DFT results

According to LDA, Hf2MnCo3 [P63/mmc] (remark: not the ground state; doubtful) has a V/N of 12.7 Å³ per atom.
According to HSE06, Pt6CuSb [I4/mmm] has a computed bandgap energy of 0.00 eV.
According to MS2, IrRuZnGa [F-43m] has a computed bandgap energy of 0.00 eV.
According to r²SCAN, Cs2HgSnS4 [C2] has a unit-cell edge length a of 10.71 angstrom, a b-axis length of 8.826 angstrom, a lattice constant c of 7.467 angstrom, a ρ of 4.501 g/cm^3, an average nearest-neighbor distance of 2.662 angstrom and a β angle of the conventional unit cell of 131.8 degrees.
According to PET-OMAD-S+D3(BJ) (machine-learned potential), InGeS3 [P-31m] has a second-order elastic constant C44 of 11.75 GPa and a Poisson's ratio (Hill) of 0.249.
At the PBEsol level, CuNb intermetallic [Pm-3m] (remark: without LO-TO splitting) shows a highest optical phonon frequency at Γ of 162 1/cm.
According to PBEsol, CoAl (cobalt aluminide) [R-3m] has a computed bandgap energy of 0.00 eV. In experiments on CoAl (Pm-3m), the band gap is 0 eV (metallic, no gap).
At the PET-OMat-S (machine-learned potential) level, Ta3Ga4 [Immm] shows a lowest Γ-point phonon frequency excluding acoustic modes (imaginary reported as negative) of 24.46 1/cm.
At the PBEsol level, lanthanum iron scandium selenide (La2FeScSe6) [Fm-3m] shows a computed bandgap energy of 0.00 eV.
At the HSE06 level, MgB4 (magnesium tetraboride) [Pnma] shows a unit-cell edge length a of 5.450 angstrom, a b-axis length of 4.373 angstrom, a lattice constant c of 7.406 angstrom, a ρ of 2.542 g/cm^3, an average nearest-neighbor distance of 1.832 angstrom and a shortest bond length from B to its first coordination sphere of 1.680 angstrom. Experimentally, MgB4 (Pnma) has a = 5.464, b = 4.428, c = 7.472 Å (diffraction, on the paper's own axes) and a density of 2.495 g/cm³ (pycnometry).
At the OFR2 level, Ca2Ir2Pb intermetallic [Immm] (remark: doubtful: it includes the strain energy of another functional's geometry) shows a formation energy from the elements of -0.40 eV atom⁻¹.
According to r²SCAN, titanium silver germanide (TiAgGe2) [P4/nmm] has a ρ of 7.548 g/cm^3, an average nearest-neighbor distance of 2.700 angstrom, a unit-cell edge length a of 3.768 angstrom, a lattice constant c of 9.327 angstrom and a mean Ti-site bond distance (CN = 12) of 2.914 angstrom.
According to r²SCAN, CuNi2IO6 [R3] (remark: doubtful) has a bulk elastic modulus of 162 GPa.
According to r2SCAN+rVV10, BaCa3Au6Cu2 intermetallic [R3m] has a N(E) within ~0.4 eV of E_F of 0.495 states/eV per atom.
According to PBEsol, AlB2N2P [Imm2] has a ρ of 3.323 g/cm^3, an average nearest-neighbor distance of 1.724 angstrom, a unit-cell edge length a of 2.634 angstrom, a b-axis length of 9.922 angstrom, a lattice constant c of 4.115 angstrom and a mean P-site bond distance (CN = 8) of 2.421 angstrom.
According to MACE-MPA-0+D3(BJ) (machine-learned potential), SrRuTeO6 [P-31m] has a VRH shear modulus G of 31.42 GPa, an E_Hill of 82.67 GPa, a maximum zone-centre vibrational frequency of the computational cell of 550.2 1/cm, a ΔE relative to the P312 configuration of 122.4 meV per atom, a Poisson's ratio (Hill) of 0.316 and a longitudinal sound velocity v_l (polycrystalline) of 4.783 km s⁻¹.
At the HSE06 level, Nb5Pb intermetallic [Cmmm] shows a N(E) within ~0.2 eV of E_F of 0.631 states/eV per atom.
According to vdW-DF-C09, Pd2CuAl [P4/mmm] has a computed bandgap energy of 0.00 eV.
According to SevenNet-0 (machine-learned potential), barium strontium tin oxide (Ba2SrSn3O9) [P4/mmm] has a formation energy from the elements of -2.22 eV atom⁻¹.
At the PBEsol level, BaYCuS3 [Cmcm] shows a computed bandgap energy of 1.02 eV.
According to GLLB-SC, rubidium telluride (RbTe) [P-62m] (pressurized to 2 GPa) has a m_e* of 0.21 m_e.
According to r²SCAN, CaNiN [P4/mmm] has a V/N of 14.9 Å³ per atom. Experimentally, CaNiN (P42/mmc) has a volume of 14.98 Å³/atom (diffraction).
At the PBEsol+DMFT level, manganese zinc tin nitride (Mn6ZnSnN2) [P4/mmm] shows a largest persistent d-electron local moment in the paramagnet of 3.109 μB and a maximum short-time (τ = 0) d-shell moment of 3.374 μB.
At the r²SCAN level, Hf2CSe [P6_3/mmc] shows a unit-cell edge length a of 3.430 angstrom, a lattice constant c of 12.39 angstrom, a ρ of 11.79 g/cm^3 and an average nearest-neighbor distance of 2.416 angstrom. Measurements on it find a = 3.42 Å (powder, 303 K, X-ray diffraction).
According to r2SCAN+rVV10, C12H11Cl3CoN6 [P-1] (at 3 GPa) has a magnetic moment per atom of 0.09 μB/atom.
At the MACE-MPA-0 (machine-learned potential) level, InGaB2N4 [I-42m] (remark: without LO-TO splitting) shows a highest optical phonon frequency at Γ of 874 1/cm.
According to SevenNet-0 (machine-learned potential), Ag2FeCuP2O8 [P-4] (+1.5% uniaxial strain parallel to [001]) (remark: doubtful: it relaxed to a cell whose proportions differ from the given one's by over 8%) has a V/N of 14.6 Å³ per atom.
At the MACE-MPA-0 (machine-learned potential) level, TlSe-type In0.5Ga0.5Se (initial space group I4/mcm) shows a V/N of 27.2 Å³ per atom.
According to PBEsol, titanium tungsten oxide (TiWO5) [Pmc2_1] (ε = +1.5% along [100], all other strain components zero) has an average nearest-neighbor distance of 1.792 angstrom, a shortest bond length from O to its first coordination sphere of 1.722 angstrom and a longest O–X distance (X = first-shell neighbor) of 1.886 angstrom.
At the r²SCAN level, RuRhCo2Al4 [I4/mmm] (+1.5% biaxial strain in the (001) plane, other dimensions held) shows an average nearest-neighbor distance of 2.531 angstrom, a shortest bond length from Ru to its first coordination sphere of 2.567 angstrom and a longest Ru–X distance (X = first-shell neighbor) of 2.567 angstrom.
At the GAM level, GeSnTe2 [P4/mmm] shows a VRH shear modulus G of 25.16 GPa, an E_Hill of 59.64 GPa, a second-order elastic constant C11 of 62.96 GPa, a second-order elastic constant C12 of 25.20 GPa, a second-order elastic constant C13 of 6.08 GPa and a second-order elastic constant C33 of 83.64 GPa.
According to PET-MAD-S 1.6 (machine-learned potential), BaLuTe2Br [P4/mmm] has a formation energy from the elements of -1.87 eV atom⁻¹.